We ran r2SCAN on the neutral Nb(Ti) defect in H4NbTi [R-3m] (24-atom cell, chemical potentials of the pure elements) (remark: doubtful: it includes the strain energy of another functional's geometry) and found that its defect formation energy is 0.84 eV.

We ran r2SCAN on the (001) rock-salt SeSn surface (film thickness 12.0 Å) and found that its surface energy is 0.10 J/m².

We ran PBEsol on the (11-20) Ge2SbTa surface [R3m] (film thickness 7.3 Å) and found that its density of states within about 0.2 eV of the Fermi level is 0.451 states/eV per atom.

We ran r2SCAN on B2 AuMg and found that its lattice constant a is 3.266 Å. As measured, it has a = 3.266 Å (CsCl type (B2)).

When a (100)-oriented film of NbSi4W (~8 Å slab cut parallel to the {001} planes of the tetragonal parent structure) is calculated with LDA, the density of states within about 0.2 eV of the Fermi level is 0.579 states/eV per atom.

We ran PBE on the (11-20) surface of BaTaSbO6 [P312] (10.7 Å film) and found that its calculated band gap is 2.58 eV.

We ran r2SCAN on the N(O) defect in O3Rh2 [R-3c] (4.17% N substitution) and found that its calculated widest gap near the Fermi level is 0.742 eV and its calculated gap between filled and empty levels is 0.000 eV. When undoped O3Rh2 (I, R-3c) is measured, the band gap is 1.4 eV.

When the (010) Ga surface [Cmce] (film thickness 7.6 Å) is calculated with MACE-MPA-0 (machine-learned potential), the surface energy is 0.60 J/m². When Ga (Cmce) is measured, the mean surface energy is 0.77 J/m² (293 K).

When the (100) θ-Al2O3 surface (film thickness 17.4 Å) is calculated with LDA, the ionization potential is 7.17 eV.

When the As(Se) defect (site 1 of 3) in Mo2Se3Te [P3m1] (biaxial ε∥ = -3% on (0001), doping level 1/12) is calculated with PBE+D3(BJ), the substitution energy is 1.39 eV.

We ran PBE+D3(BJ) on a 2D sheet of HfSe2Te2Zr [P2/m] (1L) and found that its mean distance to the nearest neighbour is 2.744 Å, its height between the outermost atoms is 3.729 Å, its lattice constant a is 3.817 Å and its lattice constant b is 6.609 Å.

We ran LDA on a (101) slab of khatyrkite (Al2Cu) (film thickness 7.5 Å) (remark: doubtful: it includes the strain energy of another functional's geometry) and found that its surface energy is 1.34 J/m².

We ran MS2 on TiCu [Amm2] and found that its density of states within about 0.4 eV of the Fermi level is 0.969 states/eV per atom.

When a neutral Se-on-Te antisite (next to 1 Cd and 3 Hg) in CdHg2SeTe2 [P3m1] (24-atom cell, from the pure elements) is calculated with r2SCAN, the defect formation energy is -0.17 eV.

We ran LDA on the (11-20) CoPd surface [R-3m] (film thickness 9.2 Å) and found that its net moment is 1.06 μB per atom.

When GeBi2Te4 [R-3m] is calculated with rev-vdW-DF2, the volume is 32.4 Å³ per atom. When it is measured, the volume is 29.61 Å³/atom (diffraction).

We ran PBE on delafossite AgAlO2 [R-3m] and found that its volume is 11.4 Å³ per atom. In experiments on AgAlO2 (P63/mmc), the volume is 11.09 Å³/atom (diffraction).

When fluorite-type PtAl2 [Fm-3m] is calculated with PBEsol, the lattice constant a is 5.894 Å, the density is 8.079 g/cm³, the mean distance to the nearest neighbour is 2.552 Å and the mean distance from Al to its 4 nearest neighbours is 2.552 Å. When PtAl2 (Fm-3m) is measured, a = 5.923 Å (polycrystal, XRD) and the density is 7.963 g/cm³ (X-ray).

We ran B3LYP on Bi substituting for Te (site 1 of 3) in WMoSTe3 [P-3m1] (1 in 18) and found that its calculated gap between filled and empty levels is 0.000 eV.

When the Co(Li) defect (site 1 of 3) in BrH3Li4O3 [P21/m] (6.25% Co substitution) is calculated with PBE, the net spin moment of the cell is 2 μB and the largest spin moment on one atom is 1.799 μB.

When the (11-20) surface of ZnSiN2 [R3m] (9.3 Å film) is calculated with PBE, the surface energy is 0.92 J/m².

When a neutral Tl vacancy in Pt5TlSi [P4/mmm] (under +2.25% of biaxial strain in the (001) plane (on the ordered crystal's own axes), 28-atom cell) is calculated with PBEsol, the mean outward shift of the defect site's first shell of neighbours is -0.077 Å and the largest shift of a host atom is 0.133 Å.

We ran PBE on CuPt-ordered AsGa2Sb [R3m] and found that its energy of formation is -0.22 eV per atom.

When a sheet of In2Ga2SeSTe2 is calculated with PET-MAD-S 1.6 (machine-learned potential) (remark: doubtful: the cell and its end members may not have kept one structure), the energy of mixing from InGaSeTe and InGaSTe as such sheets is -0.260 meV/atom.